WYMgCaO6 (No. 8) by DFT-PBEsol -> lowest q = 0 optical phonon frequency ν_opt (minus sign if imaginary) 115.2 1/cm
ordered Cd0.25Zn0.75O (No. 160), at 3 GPa by DFT-HSE06 -> calculated VBM–CBM gap 1.7 eV [measured: Cd0.25Zn0.75O (alloy, P63mc): band gap = 2.46 eV (film, near-band-edge luminescence)]
InZr4N2S (No. 187) by DFT (LDA) -> calculated VBM–CBM gap 0.0 eV
CuCNTe (No. 160) by WC -> atomic volume 24 Å³ per atom